First-principles data

## ZnMnO2 in Pna21, no. 33
r²SCAN results
highest magnetic moment on any atom: 3.93 μ_B
magnetization: 0.00 T
lowest energy among non-FM spin configurations, referenced to FM: -121 meV per magnetic atom

## MoMnB2 in Pmc21, no. 26
r²SCAN results
highest magnetic moment on any atom: 2.67 μ_B
magnetization: 0.80 T
abs((N_↑ − N_↓)/(N_↑ + N_↓)) at E_F: 3 %
lowest energy among non-FM spin configurations, referenced to FM: 31.8 meV per magnetic atom

## VO in Pmmn
HSE06 results
highest magnetic moment on any atom: 2.16 μ_B
magnetization: 0.00 T
lowest energy among non-FM spin configurations, referenced to FM: -357 meV per magnetic atom

## NiO in P63/mmc, no. 194
r2SCAN+U results
highest magnetic moment on any atom: 1.65 μ_B
magnetization: 0.00 T
lowest energy among non-FM spin configurations, referenced to FM: -86.5 meV per magnetic atom
experimental value: NiO (phase not stated): ordered moment 1.9 μB (for Ni, antiferromagnetic ordered phase)

## Li5Mn3F12 in P-1, no. 2
r²SCAN results
highest magnetic moment on any atom: 3.97 μ_B
magnetization: 0.00 T
lowest energy among non-FM spin configurations, referenced to FM: -4 meV per magnetic atom

## CaMnBr4 in Fdd2, no. 43
r2SCAN+U+rVV10 results
highest magnetic moment on any atom: 4.55 μ_B
magnetization: 0.00 T
lowest energy among non-FM spin configurations, referenced to FM: -12 meV per magnetic atom

## NaGd3F10 in R3, no. 146
GGA-PBE results
highest magnetic moment on any atom: 6.82 μ_B
magnetization: 0.44 T
lowest energy among non-FM spin configurations, referenced to FM: 0.0 meV per magnetic atom

## GdYb4O5 in I4/mmm, no. 139
r²SCAN results
highest magnetic moment on any atom: 6.91 μ_B
magnetization: 0.00 T
abs((N_↑ − N_↓)/(N_↑ + N_↓)) at E_F: 0.0 %
lowest energy among non-FM spin configurations, referenced to FM: -20 meV per magnetic atom

## MnU2O2Te2 in P-4m2, no. 115
r2SCAN+rVV10 results
highest magnetic moment on any atom: 4.15 μ_B
magnetization: 0.00 T
lowest energy among non-FM spin configurations, referenced to FM: -55 meV per magnetic atom

## TbMnWO6 in Pna21, no. 33
r2SCAN+U results
remark: 4f moments left out
highest magnetic moment on any atom: 3.32 μ_B
magnetization: 0.44 T
lowest energy among non-FM spin configurations, referenced to FM: 3 meV per magnetic atom

## TiNi in P-3, no. 147
r²SCAN results
highest magnetic moment on any atom: 0.33 μ_B
abs((N_↑ − N_↓)/(N_↑ + N_↓)) at E_F: 28 %

## olivine LiFePO4
r2SCAN+U results
highest magnetic moment on any atom: 3.46 μ_B
magnetization: 0.00 T
lowest energy among non-FM spin configurations, referenced to FM: -12.7 meV per magnetic atom
experimental value: ordered moment 4.09 μB (olivine, orthorhombic, for Fe, quoted from earlier work), saturation moment per atom 0.6286 μB (orthorhombic olivine, single crystal, in a saturating field, 5 K, pulsed-field magnetization)

## LiLa2Mg in Fm-3m, no. 225
r²SCAN results
remark: the magnetic order is undecided
highest magnetic moment on any atom: 0.17 μ_B
magnetization: 0.07 T
abs((N_↑ − N_↓)/(N_↑ + N_↓)) at E_F: 7 %
lowest energy among non-FM spin configurations, referenced to FM: 3 meV per magnetic atom

## Ra2WMoO6 in I4/mmm, no. 139
r2SCAN+U results
highest magnetic moment on any atom: 1.69 μ_B
magnetization: 0.00 T
lowest energy among non-FM spin configurations, referenced to FM: -130 meV per magnetic atom

## Mn2TiO5 in P-1, no. 2
r2SCAN+U results
remark: the magnetic order is undecided
highest magnetic moment on any atom: 3.33 μ_B
magnetization: 0.00 T
lowest energy among non-FM spin configurations, referenced to FM: -7.6 meV per magnetic atom

## MnInAs in P4/nmm, no. 129
r²SCAN results
highest magnetic moment on any atom: 3.83 μ_B
magnetization: 0.00 T
abs((N_↑ − N_↓)/(N_↑ + N_↓)) at E_F: 0.0 %
lowest energy among non-FM spin configurations, referenced to FM: -304 meV per magnetic atom

## GdPaPt2 in P21/m, no. 11
r²SCAN results
highest magnetic moment on any atom: 7.08 μ_B
magnetization: 0.00 T
abs((N_↑ − N_↓)/(N_↑ + N_↓)) at E_F: 0.0 %
lowest energy among non-FM spin configurations, referenced to FM: -6 meV per magnetic atom

## CoFe5O8 in P2/c, no. 13
r2SCAN+U results
highest magnetic moment on any atom: 3.96 μ_B
magnetization: 0.55 T
lowest energy among non-FM spin configurations, referenced to FM: -204 meV per magnetic atom

## Ti6MoIr in I4/mmm, no. 139
r²SCAN results
highest magnetic moment on any atom: 0.96 μ_B
magnetization: 0.00 T
abs((N_↑ − N_↓)/(N_↑ + N_↓)) at E_F: 0.0 %
lowest energy among non-FM spin configurations, referenced to FM: -10 meV per magnetic atom

## La3GdO4Cl4 in Pmm2, no. 25
r²SCAN results
highest magnetic moment on any atom: 6.86 μ_B
magnetization: 0.00 T
lowest energy among non-FM spin configurations, referenced to FM: 0.0 meV per magnetic atom

## Fe2OCl4 in C2/m, no. 12
r2SCAN+U+rVV10 results
highest magnetic moment on any atom: 3.56 μ_B
magnetization: 0.00 T
lowest energy among non-FM spin configurations, referenced to FM: -191 meV per magnetic atom

## NaAgF3 in Cc
r²SCAN results
highest magnetic moment on any atom: 0.50 μ_B
magnetization: 0.00 T

## BaRuO3 in Cmcm
r2SCAN+rVV10 results
highest magnetic moment on any atom: 0.98 μ_B
magnetization: 0.00 T
lowest energy among non-FM spin configurations, referenced to FM: -161 meV per magnetic atom
experimental value: BaRuO3 (3C cubic perovskite, Pm-3m): saturation moment per atom 0.16 μB

## Y2Fe3Co in R-3m, no. 166
r²SCAN results
highest magnetic moment on any atom: 2.68 μ_B
magnetization: 0.81 T
abs((N_↑ − N_↓)/(N_↑ + N_↓)) at E_F: 16 %
lowest energy among non-FM spin configurations, referenced to FM: 149 meV per magnetic atom